Calculated properties

[r2SCAN+SOC] Ag (Fm-3m), (111) surface, 21.1 Å film: density of states within about 0.2 eV of the Fermi energy = 0.276 states/eV per atom
[PET-OMat-S (machine-learned potential)] rhombohedral CdHgSeTe(11-20) surface (R3m), 4.5 Å film: γ_surf = 0.11 J m-2
[PBEsol] TaTi3Si4 (Pmmm), As substituting for Si (site 2 of 2), 12.5% As: unit cell dimension a = 3.550 Å, b-axis length = 4.481 Å, lattice parameter c = 7.435 Å, mean distance between the dopant and its 12 nearest neighbours = 2.792 Å, lattice volume change on a per-atom basis = 2.070 %
[PBEsol] Li2CdSnS4 (Pmn21): hole conductivity effective mass (directional harmonic mean) = 0.739 m0
[HSE06@PBE] orthorhombic CLi(010) surface (Immm), 7.2 Å film: electron affinity = 3.21 eV
[PBEsol] orthorhombic Pb3S4Sn (Cmmm): formation enthalpy = -0.54 eV/atom
[LDA] trigonal Co2NiSi6(10-10) surface (P-3m1), 6.5 Å film (remark: doubtful: it includes the strain energy of another functional's geometry): γ_surf = 2.33 J m-2
[SCAN] hexagonal GeHfRh (P-62m): density of states within about 0.4 eV of the Fermi energy = 0.529 states/eV per atom
[vdW-DF] rutile vanadium(IV) oxide(001) surface (P42/mnm), 4.2 Å film: vacuum work function = 5.02 eV; vs experiment: VO2 (P21/c): work function = 4.81 eV
[PBEsol] Sr2Pb2ZrSnTi2O12 (I4mm) (remark: doubtful): hole conductivity effective mass (directional harmonic mean) = 1.539 m0
[AM05] elemental ruthenium, (10-10)-oriented film, about 12 Å thick, with Fe for the outermost Ru: vacuum work function = 4.73 eV
[MACE-MPA-0 (machine-learned potential)] tetragonal AlCoFe2 (P4/mmm) (remark: doubtful: it relaxed to a cell whose proportions differ from the given one's by over 8%): volume = 11.9 Å³ per atom
[LDA] TaPtSe4 (P-3m1), neutral Pt interstitial, 24-atom cell: density of states within about 0.4 eV of the Fermi energy = 0.416 states/eV per atom
[MACE-MPA-0 (machine-learned potential)] rhombohedral AlAs5Ga2In2 (R3m), point defect In(As)⁰ (next to 1 Al and 3 In), 40-atom cell, from the pure elements: E_f = 1.97 eV
[PET-OMat-S (machine-learned potential)] cubic zinc telluride(110) surface (F-43m), 6.4 Å film: γ_surf = 0.25 J m-2; vs experiment: surface energy = 0.56 J/m² ((110) face, fracture energy, fracture experiments)
[PBE] In2O3 (Pbcn): calculated minimum direct energy gap = 0.768 eV; vs experiment: In2O3 (Ia-3): band gap = 2.7 eV
[PBE0@PBE] monoclinic Br3N3PdTa2 (Cm): calculated Eg = 2.07 eV
[PBE] trigonal AsGa3P2(11-20) surface (P3m1), 5.8 Å film: ionization energy = 5.24 eV
[r2SCAN+rVV10] cubic LiPtSc2(110) surface (Fm-3m), 9.2 Å film (remark: doubtful: it includes the strain energy of another functional's geometry): γ_surf = 1.52 J m-2
[HSE06@PBE] orthorhombic tridymite (silicon(IV) oxide) (C2221): calculated Eg = 7.34 eV; vs experiment: SiO2 (amorphous, fused silica): band gap = 9.0 eV (298 K)
[PBE] orthorhombic CdGaInO4 (Imma), point defect Vac(In)⁰, 28-atom cell: total magnetization of the cell = 3 Bohr magnetons, largest single-site spin moment (m_max) = 0.362 Bohr magnetons
[PBE] B1 cadmium monoxide: volume = 13.5 Å³ per atom; vs experiment: volume = 12.95 Å³/atom (diffraction)
[MACE-MPA-0 (machine-learned potential)] K2Pd3Te4 (Fddd): formation enthalpy = -0.63 eV/atom
[r2SCAN+SOC] rhombohedral potassium yttrium tetrafluoride (R-3m): formation enthalpy = -4.00 eV/atom